Benchmark for Li3TbBi2 (P-3m1)

### Volume
| source | value | notes |
|---|---|---|
| measured | 22.48 Å³/atom | 200 K, diffraction |
| PET-OMat-S (machine-learned potential) | 23.02 Å³/atom | calculated |
| HSE06 | 22.63 Å³/atom | calculated |
| PBEsol | 22.23 Å³/atom | calculated |
| r²SCAN | 22.72 Å³/atom | calculated |
| MACE-MPA-0 (machine-learned potential) | 22.72 Å³/atom | calculated |
| SevenNet-0 (machine-learned potential) | 23.09 Å³/atom | calculated |

### Lattice constant c
| source | value | notes |
|---|---|---|
| measured | 7.309 Å | 200 K, diffraction |
| PBEsol | 7.201 Å | calculated |

### Lattice constant a
| source | value | notes |
|---|---|---|
| measured | 4.617 Å | single crystal, 200 K, single-crystal X-ray diffraction |
| PBEsol | 4.625 Å | calculated |